Computed values

1. MgO2Zn in P3m1: PBE mean electron effective mass 0.26 m_e
2. AsIn2Sb in P3m1: HSE06 calculated band gap 0.0 eV; vs measured: InAs0.50Sb0.50 (alloy, zinc blende, F-43m): band gap = 0.11 eV (film, 5 K, magneto-infrared transmission)
3. HfVSSe3 in P3m1: vdW-DF2 density of states within about 0.4 eV of the Fermi level 0.444 states/eV per atom, spin polarisation near the Fermi level 66.74 %, largest spin moment on one atom 1.386 μB
4. TiRuAgAl in F-43m: PBE density of states within about 0.2 eV of the Fermi level 0.751 states/eV per atom, mean Fermi velocity 3.645 10⁵ m/s
5. O4TiW in Pmn21, (001) in-plane biaxial strain of -2%: PBEsol volume 11 Å³/atom
6. rutile MoO2 in P42/mnm: r2SCAN (remark: doubtful: the cells may be in different spin or electronic states, so their differences needn't come from the stated change) volume 11 Å³/atom; vs measured: volume = 11.02 Å³/atom (diffraction)
7. In2PSb in P-4m2: PBEsol+D3(BJ) volume 29 Å³/atom
8. HfSe8Zr3 in P-3m1, (0001) in-plane biaxial strain of -0.8%: GFN1-xTB (tight binding) (remark: doubtful: it relaxed to a cell whose proportions differ from the given one's by over 8%) energy relative to the unstrained cell 0.934 meV/atom, mean in-plane stress, positive in tension -0.784 GPa
9. calcite-type BO3V, FM: PBE volume 9 Å³/atom; vs measured: BO3V (R-3c): volume = 8.64 Å³/atom (diffraction)
10. HfZrSe4 in P-4m2, at 2 GPa: HSE06@PBE calculated smallest direct gap 1.171 eV
11. Ta2Zr3CN4 in Amm2: r2SCAN (remark: doubtful: it includes the strain energy of another functional's geometry) formation energy -1.2 eV/atom
12. Hf4VN3 in P63/mmc, on the lattice of Hf4AlN3: PBEsol mean distance to the nearest neighbour 2.320 Å, mean distance from the V site to its 12 nearest neighbours 3.016 Å
13. BeHgTe4Zn2 in I-42m: PBEsol volume 28 Å³/atom
14. MoN2Zr in P4/mmm: SCAN density of states within about 0.2 eV of the Fermi level 0.634 states/eV per atom, mean Fermi velocity 5.037 10⁵ m/s
15. ScTaInC in P3m1, P3m1 order with 17% unlike pairs: PBE density of states within about 0.4 eV of the Fermi level 0.369 states/eV per atom, energy relative to the P-6m2 order with 33% unlike pairs 36.76 meV/atom
16. Pb3Zr2O7 in I4/mmm, at 3 GPa: revPBE hole mass (harmonic mean over directions) 0.572 m_e
17. As2Cu3I2Ta in Cmm2, under an applied pressure of 6 GPa: LDA+U volume 21 Å³/atom
18. Cd3S2Se2Zn in P3m1: MACE-MPA-0 (machine-learned potential) formation energy -0.6 eV/atom
19. T2-Al2C2Mg, (11-20) in-plane biaxial strain of -2.4%: GW (G₀W₀@PBE) calculated band gap 2.3 eV
20. Al2InN3 in P3m1, [1-100] axis strained uniaxially by -3%: HSE06@PBE calculated band gap 1.5 eV
21. GePd4Si in P-6m2, under an applied pressure of 1.5 GPa: PBE lattice constant a 4.246 Å, lattice constant c 5.669 Å, density 9.875 g/cm³, mean distance to the nearest neighbour 2.565 Å, shortest distance from Si to its first shell of neighbours 2.452 Å, longest distance from Si to its first shell of neighbours 2.452 Å
22. Ge2N4Si in P21/m, under an applied pressure of 12 GPa: HSE06@PBE calculated band gap 5.0 eV
23. Tl2ZnTiS4 in C2/m: PET-MAD-S 1.6 (machine-learned potential) volume 22 Å³/atom
24. HgPbSSe in Pmm2: MACE-MPA-0 (machine-learned potential) formation energy -0.3 eV/atom